Calculated properties

PET-OMat-S+D3(BJ) (machine-learned potential) predicts that B4P3As (R3m) has a lowest optical phonon at the zone centre (negative if imaginary) of 134.1 cm⁻¹.
r2SCAN+rVV10 gives Ag3Zr (Pm-3m) a density of states within about 0.2 eV of the Fermi level of 1.327 states/eV per atom and a mean Fermi velocity of 2.790 10⁵ m/s.
SCAN gives Al2TeO6 (P-31m) ((11-20) in-plane biaxial strain of +3%) an energy relative to the unstrained cell of 23.90 meV/atom and a mean in-plane stress, positive in tension of 13.70 GPa.
PBE+U gives V3WP4O20 (P2) a largest spin moment on one atom of 0.610 μB.
MACE-MPA-0 (machine-learned potential) predicts that CdPb3Se4 (I4/mmm) has a shear modulus (Hill average) of 21.75 GPa, a Young's modulus (Hill average) of 56.07 GPa, an elastic constant C11 of 89.89 GPa, an elastic constant C12 of 15.96 GPa, an elastic constant C13 of 21.64 GPa and an elastic constant C33 of 101.1 GPa.
SOGGA11 gives Nb6Ti2Zr (C2/m) (remark: doubtful: it relaxed to a cell whose proportions differ from the given one's by over 8%) a density of states within about 0.2 eV of the Fermi level of 1.395 states/eV per atom.
SevenNet-0 (machine-learned potential) predicts that Mn6S4SeTe (Cm) (remark: not the ground state) has a volume of 24.6 Å³ per atom.
HSE06 gives MgCaO2 (Pmmn) a theoretical smallest direct gap of 5.916 eV and a hole mass (harmonic mean over directions) of 0.904 m_e.
r2SCAN predicts that Co4Ir2MoTa (Amm2) has a net moment of 0.39 μB per atom.
SOGGA predicts that ZnMg5S2Te4 (P3m1) has a hole mass (harmonic mean over directions) of 0.459 m_e, a shear modulus (Hill average) of 13.62 GPa, a Young's modulus (Hill average) of 37.02 GPa, an elastic constant C11 of 67.13 GPa and an elastic constant C12 of 33.13 GPa.
DD-RSH-CAM predicts that Li8SnGeO8 (Amm2) has a theoretical band gap of 7.13 eV.
r2SCAN+D3(BJ) gives C18H12F4 (P-1) a volume of 9.9 Å³ per atom. Experimentally, it has a volume of 10.41 Å³/atom (183 K, diffraction).
PBEsol gives Zr6O3N (R32) (R32 ordering, 0% unlike pairs) a density of states within about 0.4 eV of the Fermi level of 0.412 states/eV per atom and an energy relative to the R3 order of -0.626 meV/atom.
WC gives PdCo3Te8 (C2/m) (uniaxial [010] strain of +1.6%, laterally clamped) a density of states within about 0.4 eV of the Fermi level of 0.621 states/eV per atom.
r2SCAN gives Cs5CoSeO2 (P4/mmm) a volume of 36.5 Å³ per atom.
SevenNet-0 (machine-learned potential) predicts that In3Pt2Y3 (P-62m) has a lowest optical phonon at the zone centre (negative if imaginary) of 61.88 cm⁻¹.
r2SCAN+D3(BJ) predicts that C18H12N4 (P-1) (at 1 GPa) has a volume of 9.8 Å³ per atom. Measurements on C18H12N4 (P-1) at ambient pressure find a volume of 11.19 Å³/atom (295 K, diffraction).
rev-vdW-DF2 gives GaCuSc2O5 (P3m1) an energy of formation of -2.46 eV per atom.
EV93 gives double perovskite MoMgBa2O6 a mean electron mass of 1.18 electron masses.
r2SCAN+rVV10 predicts that SnZr2Se3Te3 (P3m1) has a volume of 28.5 Å³ per atom.
SevenNet-0 (machine-learned potential) predicts that MgTlO6Br (P312) (on the lattice of MgTlO6I) has an elastic constant C44 of 11.55 GPa, a Poisson's ratio (Hill average) of 0.389, a longitudinal speed of sound in a polycrystal of 4.566 km/s, a transverse speed of sound in a polycrystal of 1.948 km/s and an elastic Debye temperature of 281.4 K.
r2SCAN gives Ni16RuCo (C2/m) (lattice fixed to that of CoRuCu16) a theoretical band gap of 0.00 eV.
MACE-MPA-0 (machine-learned potential) predicts that Al4CoIr5 (P4/mmm) has a volume of 13.5 Å³ per atom.
SevenNet-l3i5 (machine-learned potential) predicts that MnPd2In (Fm-3m) (+3% biaxial strain in the (001) plane) has an energy relative to the unstrained cell of -1.060 meV/atom and a mean in-plane stress, positive in tension of 0.060 GPa.
r2SCAN gives Cu3Pt2Ir (Pmmm) (lattice fixed to that of CoPt2Cu3) a density of states within about 0.2 eV of the Fermi level of 0.660 states/eV per atom, a shear modulus (Hill average) of 78.97 GPa, a Young's modulus (Hill average) of 216.5 GPa, a Poisson's ratio (Hill average) of 0.370, a longitudinal speed of sound in a polycrystal of 4.801 km/s and a transverse speed of sound in a polycrystal of 2.177 km/s.
HSE06 predicts that RbHSe (P21/m) (remark: without LO-TO splitting) has a top optical phonon of 2386 cm⁻¹.
LDA predicts that Bi4Sc5S (I4/mmm) has a density of states within about 0.2 eV of the Fermi level of 0.327 states/eV per atom.
DSH predicts that Na4SeO5 (I4) has a theoretical band gap of 6.01 eV.
DD-RSH-CAM gives TiMnCl6 (R-3) (shear strain of +1.12% between the [11-20] and [0001] directions) a theoretical band gap of 3.75 eV.
PET-OMat-S (machine-learned potential) gives Fe3RuTa4 (P4/mmm) an elastic constant C44 of 71.31 GPa, a Poisson's ratio (Hill average) of 0.359, a longitudinal speed of sound in a polycrystal of 4.721 km/s, a transverse speed of sound in a polycrystal of 2.212 km/s and an elastic Debye temperature of 301.5 K.
PBEsol gives In2BAl2P5 (I-4m2) a lowest optical phonon at the zone centre (negative if imaginary) of 56.72 cm⁻¹.
MACE-MPA-0 (machine-learned potential) predicts that Pd2AsTe3 (P-3m1) has an energy of formation of -0.26 eV per atom.